Calculated properties

RbYIn2I6 in R3, neutral I monovacancy (V_I) (2-fold site), 30-atom supercell
functional: DFT-HSE06
calculated largest energy gap near the Fermi level: 1.836 eV
calculated highest occupied to lowest unoccupied eigenvalue gap: 0.928 eV
total spin moment per cell: 1 Bohr magnetons
largest atomic spin magnetic moment: 0.130 Bohr magnetons

Ag2CuAsS4 in I-4, Pb dopant on an Ag site (Pb_Ag) (site 1 of 2), 1 out of 8
functional: BEEF-vdW
calculated largest energy gap near the Fermi level: 0.622 eV
calculated highest occupied to lowest unoccupied eigenvalue gap: 0.000 eV

wurtzite GaAs in P63mc, Ca substituting for Ga, 1 in 18
functional: DFT-HSE06
calculated largest energy gap near the Fermi level: 0.962 eV
calculated highest occupied to lowest unoccupied eigenvalue gap: 0.000 eV
observed: GaAs (phase not stated): band gap 1.42 eV (approximate, undoped)

La3ZnAlS7 in P6_3
functional: DFT-PBEsol
calculated largest energy gap near the Fermi level: 2.097 eV
calculated highest occupied to lowest unoccupied eigenvalue gap: 2.097 eV

CrAsSe in P213, neutral H interstitial, 24-atom cell
functional: DFT-PBEsol
calculated largest energy gap near the Fermi level: 0.512 eV
calculated highest occupied to lowest unoccupied eigenvalue gap: 0.512 eV

Ba2GeP2 in P2_1/c, In dopant on a Ge site (In_Ge), 1 out of 8
functional: M11
remark: doubtful
calculated largest energy gap near the Fermi level: 4.354 eV
calculated highest occupied to lowest unoccupied eigenvalue gap: 4.354 eV

CuCNS in P63mc, Sb substituting for Cu, 1 in 8
functional: DSH
calculated largest energy gap near the Fermi level: 2.282 eV
calculated highest occupied to lowest unoccupied eigenvalue gap: 2.282 eV
observed: undoped CuCNS (P63mc): band gap 3.6 eV

LiCu2TaSe4 in P-42m, W dopant on a Ta site (W_Ta), 1 out of 4
functional: MS1
calculated largest energy gap near the Fermi level: 1.177 eV
calculated highest occupied to lowest unoccupied eigenvalue gap: 0.064 eV

CaV2O5 in Pmmn, Ta dopant on a vanadium site (Ta_V), 1 out of 8
functional: DSH
remark: doubtful: the moment doesn't fit the electron count, so bands are partly filled on this k-mesh
calculated largest energy gap near the Fermi level: 3.362 eV
calculated highest occupied to lowest unoccupied eigenvalue gap: 0.000 eV
total spin moment per cell: 1 Bohr magnetons
largest atomic spin magnetic moment: 1.081 Bohr magnetons

Ca2LaRuO6 in Pc, S substituting for O (site 4 of 6), 1 in 24
functional: DFT-HSE06
remark: not the ground state
calculated largest energy gap near the Fermi level: 2.221 eV
calculated highest occupied to lowest unoccupied eigenvalue gap: 2.221 eV
total spin moment per cell: 12 Bohr magnetons
largest atomic spin magnetic moment: 1.885 Bohr magnetons

H2CuSe2O6 in P2_1/c
functional: PBE0
remark: not the ground state; doubtful
calculated largest energy gap near the Fermi level: 4.396 eV

Sr2ZnNBi in P21/m, Sb substituting for Bi, 1 in 6
functional: r²SCAN0
calculated largest energy gap near the Fermi level: 1.671 eV
calculated highest occupied to lowest unoccupied eigenvalue gap: 1.671 eV

zircon LuVO4, In dopant on a Lu site (In_Lu), 1 out of 6
functional: DFT-r2SCAN
calculated largest energy gap near the Fermi level: 3.352 eV
calculated highest occupied to lowest unoccupied eigenvalue gap: 3.352 eV
observed: undoped LuVO4 (I41/amd): band gap 3.8 eV (single crystal)

KNb3O8 in Cmcm, S dopant on an O site (S_O) (site 4 of 5), doped with 3.12% sulfur
functional: DSH
calculated largest energy gap near the Fermi level: 4.300 eV
calculated highest occupied to lowest unoccupied eigenvalue gap: 4.300 eV
observed: KNb3O8 (Cmcm): optical gap 3.7 eV (at an unstated temperature, on a powder)

ordered CsCl0.75Br0.25 in I4/mmm, neutral Cl monovacancy (V_Cl) (site 1 of 2), 32-atom supercell
functional: DD-RSH-CAM
calculated largest energy gap near the Fermi level: 5.089 eV
calculated highest occupied to lowest unoccupied eigenvalue gap: 1.956 eV
total spin moment per cell: 1 Bohr magnetons
largest atomic spin magnetic moment: 0.013 Bohr magnetons

MgZn7S7Te in P1, Sb substituting for Zn (site 3 of 7), 1 in 14
functional: DFT-HSE06
calculated largest energy gap near the Fermi level: 1.359 eV
calculated highest occupied to lowest unoccupied eigenvalue gap: 0.000 eV

MgCd5Se4Te2 in P3m1, Bi dopant on a Se site (Bi_Se) (site 3 of 4), 1 out of 12
functional: DFT-r2SCAN
remark: doubtful: the moment doesn't fit the electron count, so bands are partly filled on this k-mesh
calculated largest energy gap near the Fermi level: 0.592 eV
calculated highest occupied to lowest unoccupied eigenvalue gap: 0.000 eV

B3P2As in Pmm2, neutral As-on-B antisite (As_B) (site 3 of 4), 24-atom supercell
functional: DFT-HSE06
calculated largest energy gap near the Fermi level: 0.476 eV
calculated highest occupied to lowest unoccupied eigenvalue gap: 0.000 eV

Pb5CdS3Se3 in Pmm2
functional: vdW-DF3-opt2
calculated largest energy gap near the Fermi level: 0.231 eV
calculated highest occupied to lowest unoccupied eigenvalue gap: 0.231 eV

SnGeSi2O8 in P2, neutral O vacancy (site 1 of 4), 24-atom cell
functional: RS-DDH
calculated largest energy gap near the Fermi level: 4.551 eV
calculated highest occupied to lowest unoccupied eigenvalue gap: 4.551 eV

Si3Ge2Sn in I-4m2, As substituting for Sn, 11.1% As
functional: DFT-HSE06
calculated largest energy gap near the Fermi level: 0.324 eV
calculated highest occupied to lowest unoccupied eigenvalue gap: 0.000 eV

cotunnite HfO2
functional: DSH
calculated largest energy gap near the Fermi level: 5.563 eV
calculated highest occupied to lowest unoccupied eigenvalue gap: 5.563 eV
observed: HfO2 (P21/c): band gap 5.9 eV

Cd6S5Se in Cm, neutral Cd monovacancy (V_Cd) (site 3 of 6), 36-atom supercell
functional: DFT-PBEsol
calculated largest energy gap near the Fermi level: 1.082 eV
calculated highest occupied to lowest unoccupied eigenvalue gap: 0.000 eV

Ga7P3As3Sb in Cm, neutral Ga monovacancy (V_Ga) (site 6 of 7), 42-atom supercell
functional: HISS
remark: doubtful
calculated largest energy gap near the Fermi level: 0.257 eV
total spin moment per cell: 1 Bohr magnetons
largest atomic spin magnetic moment: 0.393 Bohr magnetons

Tl2Cu2SnSe4 in Fmm2
functional: HISS+SOC
calculated largest energy gap near the Fermi level: 0.939 eV
calculated highest occupied to lowest unoccupied eigenvalue gap: 0.939 eV

Sr2MoO5 in C2/m, Y dopant on a Sr site (Y_Sr) (6-fold site), 1 out of 8
functional: DSH
remark: doubtful
calculated largest energy gap near the Fermi level: 4.092 eV

YScCS in P6_3mc, Si dopant on a C site (Si_C), 1 out of 8
functional: HISS
calculated largest energy gap near the Fermi level: 0.511 eV
calculated highest occupied to lowest unoccupied eigenvalue gap: 0.511 eV

ordered Hg0.75Zn0.25S in P-43m, neutral S monovacancy (V_S), 32-atom supercell
functional: PBEsol+D3
calculated largest energy gap near the Fermi level: 1.114 eV
calculated highest occupied to lowest unoccupied eigenvalue gap: 1.114 eV

hexagonal GaP, Sc dopant on a Ga site (Sc_Ga), 1 out of 18
functional: WC
calculated largest energy gap near the Fermi level: 1.368 eV
calculated highest occupied to lowest unoccupied eigenvalue gap: 1.368 eV
observed: GaP (P63mc): band gap 2.19 eV (nanostructure, film, 10 K, photoluminescence excitation)

CdCoC2O6 in R-3, neutral F in an interstitial position (F_i), 40-atom supercell
functional: DFT-HSE06
remark: doubtful
calculated largest energy gap near the Fermi level: 3.062 eV

vacancy-ordered double perovskite Rb2HfCl6, neutral H in an interstitial position (H_i), 36-atom supercell
functional: HISS
calculated largest energy gap near the Fermi level: 4.883 eV
total spin moment per cell: 1 Bohr magnetons
largest atomic spin magnetic moment: 0.245 Bohr magnetons

MoO3-II in P21/m, In substituting for Mo, 1 in 8
functional: HISS
calculated largest energy gap near the Fermi level: 3.116 eV
calculated highest occupied to lowest unoccupied eigenvalue gap: 3.116 eV
total spin moment per cell: 3 Bohr magnetons
largest atomic spin magnetic moment: 1.680 Bohr magnetons
observed: undoped MoO3 (Pnma): band gap 2.9 eV (direct)